Calculated properties

When chalcopyrite AgGaTe2 is calculated with DFT-r2SCAN, the arithmetic mean of the Voigt and Reuss shear moduli is 18.12 GPa, the Young's modulus (Voigt–Reuss–Hill average) is 48.11 GPa, the elastic stiffness coefficient c11 is 63.19 GPa, the elastic stiffness coefficient c12 is 38.02 GPa and the elastic stiffness coefficient c13 is 39.39 GPa.
We ran rev-vdW-DF2 on AsI3 (space group R-3) (+1.6% uniaxial strain along [1-100], other dimensions held) and found that its elastic strain energy is 0.907 meV/atom and its stress along the uniaxial loading direction (positive for tension) is 0.534 GPa.
When Ca2ZrTiO6 (space group P4/mmm) is calculated with DFT-PBE, the calculated E_g^dir is 2.480 eV.
When tetragonal PbCaTi2O6 (space group I-42m) is calculated with PBE0, the calculated E_g^dir is 3.968 eV.
When tetragonal ordered Ge0.5Si0.5O2 (space group P-42_1m) ((001)-plane biaxial strain: -1.2%) is calculated with DFT-PBEsol, the elastic strain energy is 3.869 meV/atom and the avg. in-plane stress (+ = tension) is -5.655 GPa.
When trigonal MgCd2Zn3Se6 (space group P31m) (uniaxial [1-100] strain of +2.4%) is calculated with DFT (LDA), the length of lattice vector c is 6.694 Å, the ρ is 5.273 g/cc, the nearest-neighbor distance averaged over all atoms is 2.455 Å, the minimum first-shell coordination distance d_min of Cd is 2.571 Å, the maximum first-shell bond length around cadmium is 2.598 Å and the ⟨ε_⊥⟩ is -0.799 %.
We ran rev-vdW-DF2 on hexagonal GaB5N3Sb3 (space group P-6m2) and found that its DOS near E_F (about ±0.4 eV) is 0.245 states/eV per atom.
We ran DFT-PBE on Ga4Sb3As (space group Cm) (+1% biaxial strain in the (001) plane) and found that its maximum first-shell bond length around antimony is 2.718 Å and its out-of-plane strain ε_⊥ for the (001) orientation is -0.711 %.
When cubic K2TaNbO6 (space group Fm-3m) (P = 5 GPa) is calculated with DFT (LDA), the average volume per atom is 12 Å³ per atom.
When orthorhombic SnSi2Ge3 (space group Imm2) (uniaxial [010] strain of -1%) is calculated with GFN1-xTB (tight binding), the average volume per atom is 24 Å³ per atom.
We ran DFT (LDA) on tetragonal SrCaZrTiO6 (space group I-4) (+2% strain along the [100] axis, no transverse cell relaxation) and found that its nearest-neighbor distance averaged over all atoms is 2.065 Å, its minimum first-shell coordination distance d_min of Ti is 1.938 Å and its maximum first-shell bond length around titanium is 1.957 Å.
When trigonal PbIrPAs (space group P3m1) ((0001) plane strained biaxially by +2%, remaining dimensions unchanged) is calculated with DFT-r2SCAN, the nearest-neighbor distance averaged over all atoms is 2.434 Å, the minimum first-shell coordination distance d_min of P is 2.274 Å and the maximum first-shell bond length around phosphorus is 2.274 Å.
When rhombohedral CdMnSSe (space group R3m) ((0001)-plane biaxial strain: +2%) is calculated with PBE+rVV10L, the total magnetic moment per atom is 0.0 μB/atom.
We ran DFT-PBEsol on Pb2HfTiO6 (space group Fm-3m) (-0.75% biaxial strain in the (001) plane) and found that its calculated E_g is 2.4 eV.
We ran PET-OMAD-S (machine-learned potential) on MgSiAs2 (space group Pna21) and found that its average volume per atom is 23 Å³ per atom.
We ran DFT-PBEsol on cubic Rb2AgMnF6 (space group Fm-3m) (+1.6% strain along the [111] axis, no transverse cell relaxation) and found that its nearest-neighbor distance averaged over all atoms is 2.206 Å, its minimum first-shell coordination distance d_min of Rb is 3.039 Å and its maximum first-shell bond length around rubidium is 3.084 Å.
We ran DFT-r2SCAN on orthorhombic Hf2ZrNbSi4 (space group Pmmm) (P = 12 GPa) and found that its unit-cell edge length a is 3.734 Å, its b lattice parameter is 4.515 Å, its length of lattice vector c is 7.500 Å, its ρ is 8.582 g/cc, its nearest-neighbor distance averaged over all atoms is 2.642 Å and its ⟨d_NN⟩ (Nb site, 12-fold coordination) is 2.831 Å.
When monoclinic Ga3AlPSb3 (space group Cm) ([100]–[010] shear strain: +3.6%) is calculated with DFT-PBE, the nearest-neighbor distance averaged over all atoms is 2.537 Å, the minimum first-shell coordination distance d_min of Al is 2.416 Å and the maximum first-shell bond length around aluminum is 2.704 Å.
We ran TPSS on Pb2SeTe (space group R-3m) and found that its calculated E_g is 0.6 eV. As measured, PbSe0.5Te0.5 (alloy, Fm-3m) has a band gap of 0.3 eV (300 K, optical gap).
When Zr2AlC MAX phase (space group P63/mmc) (-0.5% uniaxial strain along [0001]) is calculated with DFT-r2SCAN, the unit-cell edge length a is 3.323 Å, the length of lattice vector c is 14.50 Å, the ρ is 5.303 g/cc, the nearest-neighbor distance averaged over all atoms is 2.484 Å, the minimum first-shell coordination distance d_min of Zr is 2.297 Å and the maximum first-shell bond length around zirconium is 2.297 Å. When unstrained Zr2AlC (P63/mmc) is measured, a = 3.323, c = 14.57 Å (powder XRD) and the density is 5.3 g/cm³ (theoretical density from lattice parameters).
When trigonal LaLuAl2O6 (space group P-3m1) is calculated with DFT-r2SCAN, the calculated E_g is 4.0 eV.
We ran CHGNet 0.3.0 (machine-learned potential) on tetragonal HfVSe4 (space group P4/mmm) and found that its average volume per atom is 21 Å³ per atom.
When BaCaC2O6 (space group R-3m) is calculated with HSE06@PBE, the calculated E_g^dir is 6.108 eV.
When tetragonal Fe2Co2Au3 (space group I4mm) is calculated with DFT (LDA), the DOS near E_F (about ±0.2 eV) is 1.091 states/eV per atom, the degree of spin polarisation around E_F is -69.70 % and the maximum site-projected spin moment is 2.837 Bohr magnetons.
We ran DFT (LDA) on orthorhombic In8SeS4Te3 (space group Cmm2) (remark: doubtful: it includes the strain energy of another functional's geometry) and found that its formation enthalpy is -0.4 eV/atom.
When a sheet of W2Se3S is calculated with DFT-r2SCAN, the calculated E_g is 1.7 eV.
We ran DFT-PBEsol on tetragonal Sr2TiVO6 (space group P4/mmm) and found that its total magnetic moment per atom is 0.1 μB/atom.
We ran GFN1-xTB (tight binding) on InGaAlAs3 (space group Cm) and found that its average volume per atom is 24 Å³ per atom.
When orthorhombic YScAlN3 (space group Imm2) is calculated with DFT-PBE, the calculated E_g^dir is 1.159 eV.
We ran PW91 on rhombohedral ZnGeN2 (space group R3m) ((0001)-plane biaxial strain: -0.8%) and found that its min. optical phonon freq. at Γ (imag. as negative) is 120.5 cm⁻¹.
When monoclinic ordered MgSe0.4Te0.6 (space group C2/m) is calculated with PET-OMAD-S (machine-learned potential), the bulk modulus B is 54 GPa.
We ran DFT-PBE on hexagonal MgO (space group P6_3mc) and found that its ρ is 2.731 g/cc, its nearest-neighbor distance averaged over all atoms is 1.994 Å, its unit-cell edge length a is 3.273 Å, its length of lattice vector c is 15.85 Å and its ⟨d_NN⟩ (Mg site, 4-fold coordination) is 1.997 Å. In the lab, MgO (periclase, Fm-3m) shows a density of 3.58 g/cm³ (298 K).